Calculated properties

(10-10) hexagonal WCoGe surface (P-62m), 10.4 Å slab / HSE12s (remark: doubtful: the cells may differ in a second way, such as a distortion that only some of them made, so their differences needn't come from the stated change) / DOS within ~0.2 eV of E_F 0.338 states/eV per atom / spin polarisation near the Fermi level 8.23 % / maximum local spin moment 2.008 μ_B
epsilon-tricobalt nitride, S incorporated on the N sublattice, 1-in-6 replacement / HSE06 / DOS within ~0.4 eV of E_F 0.172 states/eV per atom / spin polarisation near the Fermi level -51.18 % / total spin moment m_s of the cell 35.18 μ_B / maximum local spin moment 2.036 μ_B
arsenic trioxide, neutral O vacancy defect (site 2 of 3) in a sheet, 20-atom supercell, O-rich conditions / BLYP (remark: doubtful: it includes the strain energy of another functional's geometry) / energy of formation 2.7 eV
(11-20) hexagonal ZrNb3N4 surface (P-6m2), 7.5 Å slab / r2SCAN+D3(BJ)-ATM+SOC / DOS within ~0.2 eV of E_F 0.582 states/eV per atom
rock-salt YSb (Fm-3m) / r2SCAN-L / DOS within ~0.2 eV of E_F 0.117 states/eV per atom
RuTlF6 (R-3m), (11-20) surface, 11.5 Å film / r²SCAN (remark: doubtful: it includes the strain energy of another functional's geometry) / surface energy per unit area 0.1 J/m2
hexagonal Sr6PtBi2 (P-62m), neutral Sr-on-Bi antisite, 27-atom supercell, referenced to the pure elements / rMS-RPBEl (remark: doubtful: it includes the strain energy of another functional's geometry) / energy of formation 3.8 eV
(100) orthorhombic Ti4FeNi surface (Cmmm), 8.4 Å slab / HISS (remark: doubtful: it includes the strain energy of another functional's geometry) / surface energy per unit area 2.2 J/m2
CoPt4Cu5 (P-1) / PBEsol / isotropic aggregate V_P 4.574 km s⁻¹ / transverse wave speed c_T in a polycrystalline solid 2.170 km s⁻¹ / Debye temperature from elastic constants 310.1 K
Mn2ZrWO8 (Cmmm) / r2SCAN+rVV10 (remark: not the ground state) / maximum local spin moment 3.458 μ_B
monoclinic Sc3SiTe2 (C2/m), Se incorporated on the Te sublattice (site 2 of 3), 1-in-12 replacement / r²SCAN / DOS within ~0.4 eV of E_F 0.402 states/eV per atom
Li2AuSn2 (I41/amd), (001) surface, 19.6 Å film / HSE06 (remark: doubtful: it includes the strain energy of another functional's geometry) / surface energy per unit area 1.0 J/m2
SnGeO4 (I41md), (110) surface, 9.2 Å film / PBEsol / CBM depth below vacuum 6.3 eV
ZrNi2Si, (10-10)-oriented slab, film thickness ~10 Å, plane indexed on the ordered lattice, Pd replacing the outermost Ni atoms / PBEsol / DOS within ~0.2 eV of E_F 0.732 states/eV per atom
Pd6Ag2Ge (P-62m) / r²SCAN / DOS within ~0.4 eV of E_F 0.466 states/eV per atom
rock-salt indium nitride (Fm-3m) / HSE06 / volume per atom 13 A^3/atom [measured: InN (P63mc): volume = 15.39 Å³/atom (diffraction)]